Computed values

crystal & symmetry & case & measured & functional & remark & result \\
\hline
Ti3RuPd4 & P4/mmm & - & - & DFT (r2SCAN) & - & electronic DOS in a window of about ±0.4 eV centered on the Fermi energy 0.505 states/eV per atom \\
MnCl2Br2 & P-1 & - & - & PBEsol+DMFT & - & largest long-lived d-shell local moment in the paramagnetic state 3.242 μB; largest instantaneous d-electron local moment 3.452 μB \\
Zn7S6Se & Imm2 & neutral Se-on-S antisite (site 2 of 3), 28-atom cell & - & hybrid DFT (HSE06) & - & calculated widest gap in the density of states around E_F 3.058 eV; calculated gap between the highest occupied and lowest unoccupied levels 3.058 eV \\
NiCu4 & - & (110) film, about 8 Å thick ({210} on the underlying cubic axes), with Ru for the outermost Cu & - & DFT (r2SCAN) & - & electronic DOS in a window of about ±0.2 eV centered on the Fermi energy 0.614 states/eV per atom; spin polarization P close to the Fermi level -47.03 %; largest local magnetic moment (spin contribution) 2.045 μB \\
ZrNbMn2 & P4/mmm & - & - & optPBE-vdW & - & calculated energy band gap 0.0 eV \\
Mn₂TiS₄ & C2/m & (010) surface, 8.2 Å thick & - & hybrid DFT (HSE06) & doubtful: the result may owe much to the strain of another method's geometry & largest local magnetic moment (spin contribution) 4.112 μB \\
CaBi & P4/mmm & neutral Biᵢ, 32 atoms per supercell & - & hybrid DFT (HSE06) & - & electronic DOS in a window of about ±0.4 eV centered on the Fermi energy 0.255 states/eV per atom \\
cubic Rb₂HgC₄N₄ & - & P(C), 1 in every 16 substituted & - & hybrid DFT (HSE06) & - & calculated widest gap in the density of states around E_F 3.075 eV; calculated gap between the highest occupied and lowest unoccupied levels 1.862 eV; net spin magnetization integrated over the cell 1 μB; largest local magnetic moment (spin contribution) 0.300 μB \\
PbGe₂Br₆ & C2/m & two-dimensional structure, number of layers: 1 & - & r²SCAN+rVV10 & - & hole eff. mass (directional harmonic avg.) 1.362 m0 \\
Ga₄NPAs₂ & Pmm2 & Sb(N), 1 in every 4 substituted & - & DFT-PBEsol & doubtful: the average over energy may be far from the value at the Fermi level itself, and can even change the other way & electronic DOS in a window of about ±0.4 eV centered on the Fermi energy 0.058 states/eV per atom \\
Hf₄GePN₂ & P6̄m2 & (112̄0) surface, 8.2 Å thick & - & DFT-PBEsol & - & vacuum work function 3.6 eV \\
trirutile-type nickel tantalate & - & Bi(Ta), 1 in every 8 substituted & - & DFT (r2SCAN) & - & substitutional energy 8.1 eV \\
SrZrP₂O₈ & P1̄ & Y(Zr), 1 in every 4 substituted & - & DFT (LDA) & - & net spin magnetization integrated over the cell 0.995 μB; largest local magnetic moment (spin contribution) 0.277 μB \\
Pt7Ag5 & C2/m & (001) surface, 6.9 Å film & - & MACE-MPA-0 (machine-learned potential) & - & specific surface energy 1.1 J/m² \\
Zr₄Zn₃Al & P4/mmm & - & - & BLYP & - & electronic DOS in a window of about ±0.4 eV centered on the Fermi energy 0.755 states/eV per atom \\
Mn₃Ru₂CoAs₃ & Amm2 & - & - & DFT-PBEsol & without LO-TO splitting & highest optical phonon frequency at Γ 308 cm^-1 \\
Ru₅NiAl₆ & P4/mmm & Mn(Ru) (site 3 of 3), 1 in every 20 substituted & - & DFT (r2SCAN) & - & a-axis lattice constant 2.981 Å; cell parameter along the c axis 17.64 Å; average distance from the dopant site to its 14 nearest neighbors 2.765 Å; volume change per atom 0.193 % \\
In₃Ga₂Sn₂ & C2/m & - & - & DFT (r2SCAN) & - & formation energy per atom 0.1 eV per atom \\
B₂NP & Pmc2₁ & (110) surface, 12.5 Å thick & - & SCAN & doubtful: it includes the strain energy of another functional's geometry & specific surface energy 0.5 J/m² \\
HgSn₃SbP & P2₁/m & (010) surface, 7.9 Å thick & - & DFT-PBEsol & - & calculated energy band gap 0.0 eV \\
dipotassium tritelluride (K₂Te₃) & Pnma & Bi(Te) (6-fold site), 1 in every 24 substituted & - & MS1 & - & net spin magnetization integrated over the cell 0.996 μB; largest local magnetic moment (spin contribution) 0.290 μB \\
MgNi2P2 & I4/mmm & - & - & AM05 & - & electronic DOS in a window of about ±0.4 eV centered on the Fermi energy 0.433 states/eV per atom \\
SrPSe3 & P21/c & Te substituting for Se (site 2 of 3), 1 in 24 & - & DFT (r2SCAN) & - & substitutional energy 0.7 eV \\
ErZn₂ & Imma & (110) surface, 3.7 Å thick & - & DFT-PBEsol & - & specific surface energy 1.2 J/m² \\
ZrTi₂N₄ & Cmcm & Ga(Ti), 1 in every 12 substituted & - & r²SCAN+rVV10 & - & substitutional energy 5.0 eV \\
In6NSbP2As2 & Cm & - & - & DFT (LDA) & doubtful: it includes the strain energy of another functional's geometry & energy relative to the composition-weighted average of In₆NP₃As₂ and In₆NSb₃As₂ in their Cm forms 15.38 meV atom⁻¹ \\
Sc₅AlN₆ & Cmmm & (010) surface, 13.2 Å thick & - & vdW-DF3-opt2 & - & conduction band minimum below the vacuum level 3.5 eV \\
HoVO4 & I41/a & - & - & MVS & - & net spin moment 0.7 μB/atom \\
Mn₂AlO₆ & P3̄1m & - & - & DFT (r2SCAN) & - & net spin moment 0.6 μB/atom \\
chalcopyrite copper thiogallate & I4̄2d & Ge(Ga), 1 in every 8 substituted & - & DFT-PBEsol & doubtful & net spin magnetization integrated over the cell 0.081 μB; largest local magnetic moment (spin contribution) 0.010 μB \\
BiSbSe₂Te & R3m & - & highest zone-centre phonon = 186.6 cm⁻¹ (5 K, polarised Raman scattering) & PET-OMat-S+D3(BJ) (machine-learned potential) & without LO-TO splitting & highest optical phonon frequency at Γ 179 cm^-1 \\
Cu₂NiAsS₄ & I4̄2m & (100) surface, 13.0 Å thick & - & vdW-DF-C09 & - & vacuum work function 5.1 eV \\